{"formula": "layered MnLi2O3", "sg": "C2/m, #12", "case": "+3% biaxial strain in (001), no Poisson relaxation", "xc": "DFT-LDA", "largest local spin magnetic moment μ_spin [μB]": 2.548, "strain energy per atom [meV per atom]": 14.16, "average in-plane stress (tensile positive) [GPa]": 9.848, "experiment": "unstrained MnLi2O3 (C2/m): ordered moment = 2.296 μB (single crystal, for Mn, 10 K, single-crystal neutron diffraction)"}
{"formula": "AgRe2", "sg": "Cmmm, #65", "xc": "DFT (PBE)", "mean atomic volume [Å3/atom]": 15.5}